At the optB88-vdW level, In₅N₂As₃ in I4̄m2 shows a volume of 23.6 Å³/atom.
At the DFT (PBEsol) level, the palladium silicide Pd₄Si in Cmmm shows a volume of 14.9 Å³/atom.
At the r2SCAN+SOC level, Al₂Rh intermetallic in C2/m shows a volume of 14.4 Å³/atom.
At the SOGGA level, the zirconium tantalum nitride Zr₂TaN₃ in Immm shows a volume of 11.2 Å³/atom.
At the optB88-vdW level, the strontium indium oxide Sr₃InO in Pm3̄m shows a volume of 27.9 Å³/atom.
According to vdW-DF2, kesterite Ag₂ZnGeS₄ in I4̄ has a volume of 24.7 Å³/atom.
At the MACE-MPA-0 (machine-learned potential) level, ZrCr₂SiC₄ in P3m1 shows a volume of 12.0 Å³/atom.
At the DFT (LDA) level, the tin zirconium chloride SnZrCl₆ in R3̄ shows a volume of 24.4 Å³/atom.
At the PBEsol+U level, Sc₂Ni₂GeSi in P6̄m2 shows a volume of 14.8 Å³/atom.
At the hybrid DFT (HSE06) level, Mn₂FeZn intermetallic in P4/mmm (remark: doubtful: it relaxed to a cell whose proportions differ from the given one's by over 8%) shows a volume of 14.9 Å³/atom.
According to DFT (r2SCAN), B3 MgS has a volume of 22.7 Å³/atom. In experiments on MgS (Fm-3m), the volume is 17.61 Å³/atom (diffraction).
At the TPSS level, Hf₂MnAu intermetallic in P4/mmm shows a volume of 17.3 Å³/atom.
According to hybrid DFT (HSE06), the indium aluminum phosphide InAl₃P₄ in P3m1 has a volume of 21.7 Å³/atom.
At the DFT (r2SCAN) level, the barium aluminum niobium oxide Ba₂AlNbO₆ in Fm3̄m shows a volume of 12.7 Å³/atom.
At the DFT (LDA) level, Ru2W3C2N3 in P-6m2 shows a volume of 9.9 Å³/atom.
At the DFT (LDA) level, trigonal BaSi₂ in P3̄m1 (uniaxial [112̄0] strain of -0.8%) shows a volume of 24.0 Å³/atom. As measured, unstrained BaSi2 (P-3m1) has a volume of 25.20 Å³/atom (diffraction).